Calculated properties

## alpha-Si₃N₄, S_N (site 2 of 4), site fraction 1/16
RPBE results
net spin moment of the cell: 0.997 μB
largest spin moment on one atom: 0.169 μB

## Al₄GaAsSb₄ [P1], (010) slab, 4.3 Å thick film
PBE results
surface energy: 0.44 J/m²

## Sn₂GeSeTe₂ [P3m1]
PET-OMAD-S (machine-learned potential) results
elastic constant C44: 30.47 GPa
Poisson's ratio (Hill average): 0.267
longitudinal speed of sound in a polycrystal: 3.203 km/s
transverse speed of sound in a polycrystal: 1.806 km/s
elastic Debye temperature: 197.6 K

## CoNiSi [F-43m], Fe substituting for Ni, 1 in 8
PBEsol results
remark: doubtful
net spin moment of the cell: 13.02 μB
largest spin moment on one atom: 1.634 μB

## HfC [P6₃/mmc], (0001) slab, 4.6 Å thick film
WC results
electron affinity: 3.00 eV

## TaTiC [Imma], V_Ta×, supercell of 24 atoms
PBEsol results
density of states within about 0.4 eV of the Fermi level: 0.575 states/eV per atom

## rock-salt PbTe [Fm-3m], (110) surface, 4.6 Å film
HSE06@PBE results
electron affinity: 3.35 eV
expt.: PbTe (cubic, Fm-3m): electron affinity 4.6 eV (298 K)

## fluorite-type Al₂Pt [Fm-3m], (111) slab, 10.2 Å thick film
PBEsol results
mean distance to the nearest neighbour: 2.515 Å
distance between the film's outermost nuclei: 8.060 Å
shortest distance between two atoms: 2.495 Å

## CdGeN2 [P3m1], (11-20) surface, 6.6 Å film
PW91 results
calculated band gap: 0.26 eV

## spinel In₂MgO₄
PBEsol+D3(BJ) results
formation energy: -2.02 eV per atom

## ZnCdS₂ [P3m1], V_Zn×, supercell of 36 atoms
LDA results
remark: doubtful: the moment doesn't fit the electron count, so bands are partly filled on this k-mesh
net spin moment of the cell: 0.822 μB
largest spin moment on one atom: 0.160 μB

## NiCoFe [P3m1]
EAM (force field) results
bulk modulus: 156 GPa
expt.: NiCoFe (alloy, Fm-3m): bulk modulus 177 GPa (from single-crystal sound velocities)

## B2 AlIr, Ga_Al, site fraction 1/16
PET-OMAD-S (machine-learned potential) results
substitution energy: 1.06 eV

## MgBe₂Pb₂S₅ [C2/m]
HSE06@PBE results
calculated smallest direct gap: 1.872 eV

## Tl₃AsSe₃ [R3m], (11-20) slab, 9.7 Å thick film
HSE06@PBE results
calculated smallest direct gap: 1.598 eV
expt.: bulk Tl3AsSe3 (R3m): band gap 1.3 eV

## Li2TaNbO6 [R3], Hf substituting for Nb, 1 in 4
PBEsol results
lattice constant a: 5.151 Å
lattice constant c: 13.86 Å
mean distance from the doped site to its 6 nearest neighbours: 2.059 Å
change in volume per atom: 1.040 %